Formula & Symmetry & System & Functional & Remark & Result & experiment \\
\hline
BN & P-6m2 & -4.5% uniaxial strain along [1-100] & GFN1-xTB (tight binding) & without LO-TO splitting & maximum zone-center phonon frequency (no LO-TO splitting) 1379 1/cm & unstrained BN (hexagonal, AA' stacking, P63/mmc): highest zone-centre phonon = 1367 cm⁻¹ (infrared spectroscopy) \\
Y$_2$ZrP$_3$ & I4/mmm & +0.5% (001) biaxial strain & DFT-PBEsol & - & electronic density of states near the Fermi level (within about 0.2 eV) 0.261 states/eV per atom; E$_{strain}$ 0.879 meV/atom; average in-plane stress (tensile positive) 1.403 GPa & - \\
CuAgBr$_2$ & P$\bar{4}$m2 & - & DFT (LDA) & doubtful: the pseudopotential, basis or grid may have caused an error & calculated band-gap energy 0.68 eV & - \\
ScCuSe$_2$ & P$\bar{3}$m1 & - & r²SCANh & - & calculated min. direct gap 1.500 eV & - \\
LaYPt$_2$ & Amm2 & - & DFT-PBEsol & - & frequency of the lowest Γ-point optical mode (negative values denote imaginary frequencies) 66.95 1/cm; electron-phonon coupling constant λ 0.324; electronic MFP λ$_e$ (T = 300 K) 7.623 nm & - \\
Sc$_2$HfNbGe$_2$ & P$\bar{4}$m2 & - & MVS & - & calculated band-gap energy 0.00 eV & - \\
LaNiCuSi & P63mc & - & DFT (r2SCAN) & - & bulk resistivity at room temperature 38.2 μΩ-cm & - \\
CaGeN2 & I-42d & - & WC & - & mean atomic volume 13.1 Å³/atom & - \\
B2 CoAl & - & - & hybrid DFT (HSE06) & - & mean atomic volume 11.1 Å³/atom & - \\
Ti$_4$Pt$_4$In$_2$BiSb & I$\bar{4}$ & - & DFT (r2SCAN) & - & frequency of the lowest Γ-point optical mode (negative values denote imaginary frequencies) 75.04 1/cm & - \\
Rb$_3$ClBr$_2$ & P$\bar{3}$m1 & - & DFT-PBEsol & - & Debye temperature from elastic wave velocities 148.2 K & - \\
ScS2 & C2/m & - & DFT (r2SCAN) & without LO-TO splitting & maximum zone-center phonon frequency (no LO-TO splitting) 531 1/cm & - \\
NiCu$_2$ & P$\bar{3}$m1 & - & DFT-PBEsol & - & mean atomic volume 10.9 Å³/atom & - \\
B$_4$P$_2$AsSb & P3m1 & - & r²SCANh & - & calculated min. direct gap 1.801 eV & - \\
RbPbTlBr$_6$ & P312 & - & DD-r²SCANH & - & calculated band-gap energy 3.32 eV & - \\
BaAl2SiSe6 & P1 & - & DFT-PBEsol & - & CBM effective mass 0.41 m₀ & - \\
ZrSnS2Te2 & P3m1 & -1.5% uniaxial strain along [11-20] & HISS & - & calculated band-gap energy 0.00 eV & - \\
CaYAu$_2$Ge$_2$ & P$\bar{3}$m1 & - & DFT (r2SCAN) & - & C33 53.16 GPa; C44 35.43 GPa; Poisson's ratio (Voigt–Reuss–Hill average) 0.310; longitudinal wave velocity of the polycrystalline aggregate 3.587 km/s; transverse wave speed c$_T$ in a polycrystalline solid 1.884 km/s; Debye temperature from elastic wave velocities 224.5 K & - \\
IrNi$_5$ & Cmmm & -1.5% (010) biaxial strain & DFT-PBEsol & - & electronic density of states near the Fermi level (within about 0.2 eV) 1.698 states/eV per atom; spin polarization P close to the Fermi level -29.77 %; largest atomic spin magnetic moment 0.586 Bohr magnetons; E$_{strain}$ 5.154 meV/atom; average in-plane stress (tensile positive) -5.064 GPa & - \\
HfIrGe & P-6m2 & - & vdW-DF-cx & without LO-TO splitting & maximum zone-center phonon frequency (no LO-TO splitting) 247 1/cm & - \\
Ta2Cu2Si2AsP & P4mm & on the lattice of Zr2Cu2Si2AsP & DFT-PBEsol & - & bulk resistivity at room temperature 36.6 μΩ-cm & - \\
α-Ti & P6$_3$/mmc & - & PBEsol+DMFT & - & largest persistent d-electron local moment in the paramagnet 0.138 Bohr magnetons; largest instantaneous d-shell moment m$_{inst}$ 1.679 Bohr magnetons; quasi-particle mass in units of the bare band mass 1.212 & - \\
NbNi$_4$ & I4/m & - & DFT-PBEsol & - & frequency of the lowest Γ-point optical mode (negative values denote imaginary frequencies) 184.5 1/cm & - \\
BiSbSSe$_2$ & Cm & - & rVV10 & doubtful: the gap is so narrow that the bands may be inverted & directional harmonic mean hole mass ⟨1/m$_h$*⟩⁻¹ 0.331 m₀ & - \\